paraguanajuatite (Bi2Se3): calculated and measured properties

Formation energy
- calculated, PBEsol: -0.378 eV/atom
- calculated, BEEF-vdW: -0.394 eV/atom
- calculated, rVV10: -0.379 eV/atom
- calculated, LDA: -0.364 eV/atom
- calculated, r2SCAN: -0.431 eV/atom
- calculated, LAK: -0.336 eV/atom
- calculated, r2SCAN-L: -0.436 eV/atom
- calculated, PBE+D3(BJ): -0.399 eV/atom
- calculated, r2SCAN+rVV10: -0.439 eV/atom
- calculated, PBE: -0.392 eV/atom
- calculated, PET-OMat-S+D3(BJ) (machine-learned potential): -0.394 eV/atom
- calculated, vdW-DF3-opt2: -0.381 eV/atom
- calculated, optB88-vdW: -0.393 eV/atom
- calculated, r2SCAN+D4: -0.439 eV/atom
- expt.: -140.2 kJ/mol, or -0.2906 eV/atom (formation enthalpy, 298 K)
- expt.: -33.45 kcal/mol, or -0.2901 eV/atom (formation enthalpy, 298 K, thermochemical measurement)

Thermal expansion at 300 K
- calculated, r2SCAN+rVV10: 14.5 10⁻⁶/K
- expt.: 13.67 10⁻⁶/K (at 270 K, by x-ray diffraction, on a powder)

Density
- calculated, SCAN: 7.31 g/cm³
- calculated, r2SCAN+rVV10: 7.48 g/cm³
- calculated, PBEsol: 7.69 g/cm³
- calculated, r2SCAN+D4: 7.41 g/cm³
- calculated, rev-vdW-DF2: 7.47 g/cm³
- calculated, r2SCAN+D3(BJ): 7.5 g/cm³
- calculated, vdW-DF3-opt2: 7.54 g/cm³
- calculated, r2SCAN: 7.18 g/cm³
- calculated, r2SCAN+D3: 7.48 g/cm³
- calculated, HSE06+D3: 7.471 g/cm³
- calculated, PBE: 6.77 g/cm³
- calculated, PBE+D3(BJ): 7.719 g/cm³
- calculated, optB86b-vdW: 7.5 g/cm³
- expt.: 7.68 g/cm³ (paraguanajuatite, single crystal)
- expt.: 7500 kg/m³, or 7.5 g/cm³

Bulk modulus
- calculated, optB88-vdW: 33.6 GPa
- calculated, PBE: 11.2 GPa
- calculated, PBE, Reuss's bound, as under hydrostatic pressure: 3.37 GPa
- calculated, PBEsol, Reuss's bound, as under hydrostatic pressure: 27.2 GPa
- calculated, r2SCAN+D4: 31 GPa
- calculated, r2SCAN: 23 GPa
- calculated, LAK, Reuss's bound, as under hydrostatic pressure: 23.6 GPa
- calculated, MS2, Reuss's bound, as under hydrostatic pressure: 15.2 GPa
- calculated, PBE+D3: 32.39 GPa
- calculated, PET-MAD-S 1.6+D3(BJ) (machine-learned potential): 34.08 GPa
- calculated, LDA: 44.2 GPa
- calculated, PBEsol: 31 GPa
- calculated, vdW-DF2, Reuss's bound, as under hydrostatic pressure: 23.4 GPa
- calculated, r2SCAN+D4, Reuss's bound, as under hydrostatic pressure: 26.6 GPa
- expt.: 32.9 GPa (powder, equation-of-state fit)
- expt.: 53 GPa (rhombohedral tetradymite, 300 K, high-pressure powder XRD)

Lattice constant c
- calculated, PBE+D3(BJ): 28.42 Å
- calculated, PBEsol: 28.54 Å
- calculated, r2SCAN: 30.22 Å
- calculated, OFR2: 29.17 Å
- calculated, LDA: 27.97 Å
- calculated, PBE: 31.49 Å
- calculated, SCAN: 29.74 Å
- calculated, rev-vdW-DF2: 28.9 Å
- calculated, r2SCAN+D3: 29.35 Å
- calculated, r2SCAN+rVV10: 29.29 Å
- calculated, PBE+D3: 28.55 Å
- calculated, r2SCANh: 30.19 Å
- calculated, HSE06+D3: 29.51 Å
- calculated, vdW-DF-cx: 28.58 Å
- expt.: 28.635 Å (rhombohedral, quintuple-layer structure, single crystal, hexagonal setting, X-ray diffraction)
- expt.: 28.615 Å (tetradymite-type)
- expt.: 28.59 Å

Cohesive energy
- calculated, diffusion Monte Carlo, on the r2SCAN+rVV10 structure: 2.88 eV/atom
- calculated, PBE: 2.98 eV/atom
- calculated, AFQMC, on the r2SCAN+rVV10 structure: 3.04 eV/atom
- calculated, r2SCAN: 2.86 eV/atom
- calculated, RPA, on the r2SCAN+rVV10 structure: 2.84 eV/atom
- calculated, r2SCAN+rVV10: 3.08 eV/atom
- expt.: 2.62 eV per atom (heats of formation)

Highest zone-center phonon (calculated without LO-TO splitting)
- calculated, HSE06+D3(BJ): 191.8 cm⁻¹
- calculated, r2SCAN+D4: 183 cm⁻¹
- calculated, PBE+D3: 178 cm⁻¹
- calculated, GFN1-xTB (tight binding): 208.2 cm⁻¹
- calculated, PBE+D3(BJ): 178.5 cm⁻¹
- calculated, PET-OMAD-S+D3(BJ) (machine-learned potential): 183.9 cm⁻¹
- calculated, r2SCAN+D3(BJ): 183.7 cm⁻¹
- calculated, r2SCAN+rVV10: 183 cm⁻¹
- calculated, PET-OMat-S+D3(BJ) (machine-learned potential): 177.6 cm⁻¹
- calculated, optB88-vdW: 174.5 cm⁻¹
- calculated, rev-vdW-DF2: 175 cm⁻¹
- calculated, PBE+D4: 180.6 cm⁻¹
- calculated, MACE-MPA-0+D3(BJ) (machine-learned potential): 188.5 cm⁻¹
- calculated, LDA: 180.1 cm⁻¹
- expt.: 174.5 cm⁻¹ (single crystal, Raman scattering)

Electronic dielectric constant
- calculated, r2SCAN+rVV10 shifted to the HSE06 gap: 16.5
- calculated, r2SCAN+rVV10 and r2SCAN: 15.8
- calculated, r2SCAN: 15.26
- calculated, r2SCAN and r2SCAN+rVV10: 15.8
- expt.: 29 (in the basal plane, 298 K, from oscillator fit, free-carrier term separated, infrared reflectance)
- expt.: 25.6 (in the basal plane, infrared reflectivity)

Volume
- calculated, rVV10: 29.94 Å³/atom
- calculated, PBE: 32.11 Å³/atom
- calculated, PBEsol+D3(BJ): 26.57 Å³/atom
- calculated, r2SCAN: 30.26 Å³/atom
- calculated, r2SCANh: 30.08 Å³/atom
- calculated, revTPSS: 29.59 Å³/atom
- calculated, r2SCAN+rVV10: 29.09 Å³/atom
- calculated, PET-MAD-S 1.6+D3(BJ) (machine-learned potential): 28.79 Å³/atom
- calculated, r2SCAN+D4: 29.36 Å³/atom
- calculated, r2SCAN-L: 30.31 Å³/atom
- calculated, LDA: 27.25 Å³/atom
- calculated, PBE+D3: 29.03 Å³/atom
- calculated, PBE+D3(BJ): 28.18 Å³/atom
- calculated, PBEsol: 28.27 Å³/atom
- expt.: 28.38 Å³/atom (diffraction)

Electron mass
- calculated, PBEsol+D3(BJ): 0.122 m_e
- calculated, r2SCAN+D4: 0.154 m_e
- calculated, r2SCAN+rVV10: 0.18 m_e
- calculated, r2SCAN+D3(BJ): 0.131 m_e
- calculated, GLLB-SC: 0.145 m_e
- calculated, HSE06 + spin-orbit coupling: 0.092 m_e
- expt.: 0.16 m_e (density-of-states, from transport, extrapolated to band edge)